Calculated properties

NbCuNi6 (Cmmm), -1% biaxial strain in the (001) plane / DFT (PBEsol) / volume: 11.2 Å³ per atom
MnTe (I-4m2) / hybrid DFT (HSE06) / volume: 32.4 Å³ per atom; vs lab value: MnTe (P63/mmc): volume 24.89 Å³/atom (diffraction)